DFT results

ordered Mg0.5Zn0.5O [P-4m2] by DFT (PBE) -> elastic stiffness coefficient c33 141.4 GPa, elastic stiffness coefficient c44 70.55 GPa, Poisson's ratio (Hill) 0.339, aggregate compressional wave velocity V_P 6.597 km/s, polycrystalline shear wave velocity 3.258 km/s, Debye temperature derived from elastic moduli 472.4 K
ordered Hf0.5Zr0.5S2 [I-4m2] by DFT (PBE) -> elastic stiffness coefficient c33 42.00 GPa, elastic stiffness coefficient c44 8.43 GPa
SrTi2ZrO6 [P4/mmm] by DFT (PBEsol) -> elastic stiffness coefficient c33 376.7 GPa, elastic stiffness coefficient c44 29.37 GPa
2H-CuScO2 [P63/mmc] by DFT (LDA) -> elastic stiffness coefficient c33 425.6 GPa, elastic stiffness coefficient c44 18.47 GPa, Poisson's ratio (Hill) 0.366
CoPdSn4 [P4/mmm] by RPBE -> elastic stiffness coefficient c33 130.3 GPa, elastic stiffness coefficient c44 29.68 GPa, Poisson's ratio (Hill) 0.325, aggregate compressional wave velocity V_P 4.008 km/s, polycrystalline shear wave velocity 2.042 km/s, Debye temperature derived from elastic moduli 241.7 K
Mg6Zn2BN [P4/mmm] by DFT (PBE) -> elastic stiffness coefficient c33 116.7 GPa, elastic stiffness coefficient c44 22.00 GPa
Rb4GaTaF12 [P-3m1] by DFT (PBEsol) -> elastic stiffness coefficient c33 13.02 GPa, elastic stiffness coefficient c44 1.60 GPa
GaAlP2 [P3m1] by DFT (PBEsol) -> elastic stiffness coefficient c33 180.5 GPa, elastic stiffness coefficient c44 38.47 GPa, Poisson's ratio (Hill) 0.266, H_V (empirical estimate) 7.200 GPa, aggregate compressional wave velocity V_P 6.786 km/s, polycrystalline shear wave velocity 3.833 km/s
wurtzite cadmium monosulfide [P6_3mc] by DFT (PBEsol) -> elastic stiffness coefficient c33 95.34 GPa, elastic stiffness coefficient c44 14.83 GPa, Poisson's ratio (Hill) 0.372, aggregate compressional wave velocity V_P 4.193 km/s, polycrystalline shear wave velocity 1.895 km/s, Debye temperature derived from elastic moduli 217.3 K [experiment: C33 = 93.8 GPa (hexagonal, single crystal, constant electric field), C44 = 14.89 GPa (quoted from Bolef et al.), Poisson's ratio = 0.38, longitudinal speed of sound = 4.5 km/s (300 K), transverse speed of sound = 1.84 km/s (wurtzite), Debye temperature = 219.32 K (wurtzite, from elastic constants)]
BaGaGeH [P3m1], using the SrGaGeH cell parameters by DFT (PBE) -> elastic stiffness coefficient c33 77.52 GPa, elastic stiffness coefficient c44 49.31 GPa, Poisson's ratio (Hill) 0.222, aggregate compressional wave velocity V_P 4.575 km/s, polycrystalline shear wave velocity 2.735 km/s, Debye temperature derived from elastic moduli 331.7 K
MoSeTe [P-6m2] by rev-vdW-DF2 -> elastic stiffness coefficient c33 49.48 GPa, elastic stiffness coefficient c44 18.70 GPa
In2GaAlS6 [P-6m2] by DFT (PBEsol) -> elastic stiffness coefficient c33 152.5 GPa, elastic stiffness coefficient c44 40.05 GPa, Poisson's ratio (Hill) 0.338, aggregate compressional wave velocity V_P 5.428 km/s, polycrystalline shear wave velocity 2.685 km/s, Debye temperature derived from elastic moduli 327.1 K
NaBi [P4/mmm] by r2SCAN+SOC -> elastic stiffness coefficient c33 51.06 GPa, elastic stiffness coefficient c44 10.47 GPa, Poisson's ratio (Hill) 0.312, aggregate compressional wave velocity V_P 2.587 km/s, polycrystalline shear wave velocity 1.351 km/s, Debye temperature derived from elastic moduli 147.0 K [experiment: Debye temperature = 140 K (tetragonal, calorimetric, low-temperature heat capacity)]
GaBAs2 [P3m1], on the lattice of GaBP2 by DFT (PBEsol) -> elastic stiffness coefficient c33 369.1 GPa, elastic stiffness coefficient c44 32.65 GPa, Poisson's ratio (Hill) 0.358, aggregate compressional wave velocity V_P 6.022 km/s, polycrystalline shear wave velocity 2.832 km/s, Debye temperature derived from elastic moduli 380.1 K
ScAl2GaO6 [R3] by DFT (PBEsol) -> elastic stiffness coefficient c33 342.2 GPa, elastic stiffness coefficient c44 96.06 GPa, Poisson's ratio (Hill) 0.291, aggregate compressional wave velocity V_P 8.766 km/s, polycrystalline shear wave velocity 4.761 km/s, Debye temperature derived from elastic moduli 744.5 K
TiMoS4 [P-6m2] by GFN1-xTB (tight binding) (remark: doubtful: it relaxed to a cell whose proportions differ from the given one's by over 8%) -> elastic stiffness coefficient c33 80.82 GPa, elastic stiffness coefficient c44 3.65 GPa, Poisson's ratio (Hill) 0.347
Ba2AlNbO6 (barium aluminum niobate) [P4/mmm] by DFT (PBEsol) -> elastic stiffness coefficient c33 246.7 GPa, elastic stiffness coefficient c44 121.2 GPa
ordered NbWS0.5Se3.5 [P3m1] by PBE+D3(BJ) -> elastic stiffness coefficient c33 71.39 GPa, elastic stiffness coefficient c44 13.65 GPa
Ga2AlP3 [P3m1] by DFT (PBE) -> elastic stiffness coefficient c33 162.7 GPa, elastic stiffness coefficient c44 43.91 GPa, Poisson's ratio (Hill) 0.240, H_V (empirical estimate) 7.487 GPa, aggregate compressional wave velocity V_P 6.491 km/s, polycrystalline shear wave velocity 3.798 km/s
ordered Hg0.5Zn0.5Te [P-4m2] by DFT (PBE) -> elastic stiffness coefficient c33 53.77 GPa, elastic stiffness coefficient c44 23.16 GPa, Poisson's ratio (Hill) 0.314, aggregate compressional wave velocity V_P 3.082 km/s, polycrystalline shear wave velocity 1.606 km/s, Debye temperature derived from elastic moduli 166.2 K
Al3As2Sb [P3m1] by DFT (r2SCAN) -> elastic stiffness coefficient c33 138.9 GPa, elastic stiffness coefficient c44 34.95 GPa, Poisson's ratio (Hill) 0.249, H_V (empirical estimate) 6.006 GPa, aggregate compressional wave velocity V_P 5.519 km/s, polycrystalline shear wave velocity 3.193 km/s
ordered Na0.5Li2.5Sb [P3m1] by DFT (r2SCAN) -> elastic stiffness coefficient c33 59.01 GPa, elastic stiffness coefficient c44 15.08 GPa, Poisson's ratio (Hill) 0.190, aggregate compressional wave velocity V_P 4.394 km/s, polycrystalline shear wave velocity 2.718 km/s, Debye temperature derived from elastic moduli 321.2 K
CdSnO3 (cadmium metastannate) [R32] by DFT (PBEsol) -> elastic stiffness coefficient c33 203.8 GPa, elastic stiffness coefficient c44 48.78 GPa, Poisson's ratio (Hill) 0.356, aggregate compressional wave velocity V_P 5.505 km/s, polycrystalline shear wave velocity 2.605 km/s, Debye temperature derived from elastic moduli 372.4 K [experiment: CdSnO3 (perovskite structure, Pnma): longitudinal speed of sound = 6.33 km/s (polycrystal), transverse speed of sound = 3.38 km/s (polycrystal)]
ordered Ga0.5In0.5N [R-3m] by DFT (PBEsol) -> elastic stiffness coefficient c33 413.9 GPa, elastic stiffness coefficient c44 107.5 GPa, Poisson's ratio (Hill) 0.302, aggregate compressional wave velocity V_P 6.319 km/s, polycrystalline shear wave velocity 3.365 km/s, Debye temperature derived from elastic moduli 503.6 K